Calculated properties

## tellurite (tellurium dioxide), -4.5% biaxial strain parallel to (001), zero out-of-plane strain
HSE06+D3 results
computed band gap: 3.2 eV
experimental value: unstrained TeO2 (Pbca): optical gap 3.7 eV (optical absorption)

## Tl2PbGe2Te4 (C2/m)
SevenNet-0 (machine-learned potential) results
shear modulus (Hill average): 5.52 GPa
Young's modulus (Hill average): 14.72 GPa
Poisson's ratio (Hill average): 0.334
longitudinal speed of sound in a polycrystal: 1.765 km/s
transverse speed of sound in a polycrystal: 0.882 km/s
elastic Debye temperature: 91.78 K

## tin lead silicide (Sn3Pb2Si3) (P3m1)
PBEsol results
computed band gap: 0.0 eV

## Al4Rh4Ir4CdZn3 (P-43m)
SevenNet-0 (machine-learned potential) results
lowest optical phonon at the zone centre (negative if imaginary): 77.16 cm⁻¹